How well do first-principles methods describe Na3Sr3GaP4 (P63mc)?

Volume: lab: 25.49 Å³/atom (diffraction) | calculated: r2SCAN+rVV10 25.23 Å³/atom; DFT-r2SCAN 25.54 Å³/atom